Calculated properties

| formula | space group | system | functional | remark | computed minimum direct band gap [eV] | measured |
|---|---|---|---|---|---|---|
| orthorhombic HfSrO3 | Pnma | r2SCAN-optimized structure | G0W0@PBE | - | 6.28 | HfSrO3 (Pnma): band gap 6.1 eV (film, spectroscopic ellipsometry) |
| orthorhombic alpha-CuSCN | - | r2SCAN-optimized structure | an optimally tuned hybrid with spin-orbit coupling | - | 4.35 | CuSCN (rhombohedral beta-CuSCN, R3m): smallest direct gap 3.84 eV (film, UV-vis absorption) |
| VAgRb2S4 | Fddd | geometry: r2SCAN-rVV10 | hybrid DFT (HSE06) | - | 2.48 | - |
| ferroelectric NaNO2 | - | - | LAK | - | 3.05 | optical gap 3.14 eV (single crystal, 298 K, approximate, optical absorption edge) |
| RbPSe6 | Pca21 | geometry: r2SCAN-rVV10 | HSE06 with spin-orbit coupling | - | 2.65 | - |
| Hg6Cs2S7 | P42nm | - | r²SCAN+D4 | - | 0.97 | band gap 1.63 eV (single crystal, direct, undoped) |
| chalcopyrite SnCdP2 | I-42d | geometry: r2SCAN-rVV10 | evGW0 | - | 1.23 | band gap 1.17 eV |
| chalcopyrite GaLiTe2 | - | - | PBE+D3 | - | 1.79 | band gap 2.31 eV (chalcopyrite) |
| Bi7O5F11 | C2 | r2SCAN-optimized structure | CAM-B3LYP | - | 8.26 | band gap 4.05 eV (UV-vis diffuse reflectance) |
| Ta3Ba4LiO12 | P63mc | - | HSE06+D3 | - | 4.74 | - |
| VNdO4 | I41/amd | - | r²SCANh | 4f levels left out | 4.29 | optical gap 3.72 eV (at room temperature, by reflectance and optical absorption, on a single crystal) |
| orthorhombic ZrCaO3 | Pnma | - | SCAN | - | 4.57 | - |
| Rb2TeI6 | Fm-3m | geometry: r2SCAN-rVV10 | PBE0 | - | 2.71 | - |
| Na2ZnSn2S6 | Fdd2 | - | HSEsol | - | 2.84 | band gap 2.71 eV (orthorhombic) |
| NaBaP3O9 | P212121 | - | DFT (r2SCAN) | - | 6.26 | - |
| Cd2SnO4 | Pbam | on the r2SCAN structure | G0W0@r²SCAN | - | 2.20 | - |